Simulation summary

| crystal | space group | system | method | remark | result | observed |
|---|---|---|---|---|---|---|
| FeNaSe$_2$O$_8$ | No. 12 | - | PBE+U | - | mean atomic volume 14 A^3/atom | volume = 13.34 Å³/atom (diffraction) |
| NiCu2 | Fm-3m | - | DFT (PBEsol) | - | lattice parameter a 5.382 Å; mass per unit volume 7.915 g/cc; average nearest-neighbor distance ⟨d$_{NN}$⟩ 2.330 Å | - |
| MoWSe$_4$ | No. 187 | +1.5% biaxial strain in the (0001) plane | GFN1-xTB (tight binding) | without LO-TO splitting | highest optical phonon frequency at Γ 298 cm⁻¹ | - |
| GeSi$_3$ | No. 187 | +0.75% biaxial strain in the (11-20) plane | Tersoff (force field) | - | mean atomic volume 21 A^3/atom | - |
| SnSi$_5$C$_6$ | No. 156 | +1.5% uniaxial strain along [0001] | MACE-MPA-0 (machine-learned potential) | - | mean atomic volume 12 A^3/atom | - |
| VCdKF$_7$ | No. 63 | - | PBE+U | - | formation enthalpy -2.9 eV/atom | - |
| InGa2N3 | P3m1 | +2% biaxial strain in the (0001) plane, other dimensions held | DFT (PBEsol) | - | average nearest-neighbor distance ⟨d$_{NN}$⟩ 1.990 Å; distance from gallium to the closest atom in its first coordination shell 1.941 Å; maximum distance from Ga to its first-shell neighbors 2.029 Å | - |
| potassium fluoride | No. 225 | - | optB88-vdW | - | mean atomic volume 19 A^3/atom | volume = 19.11 Å³/atom (diffraction) |